First-principles data

crystal & space group & case & functional & V/N [A^3/atom] & measured \\
\hline
AlB2-type tantalum diboride & P6/mmm & uniaxial strain ∥ [112̄0]: +1.2% & DFT-r2SCAN & 9 & unstrained TaB2 (P6/mmm): volume 8.98 Å³/atom (diffraction) \\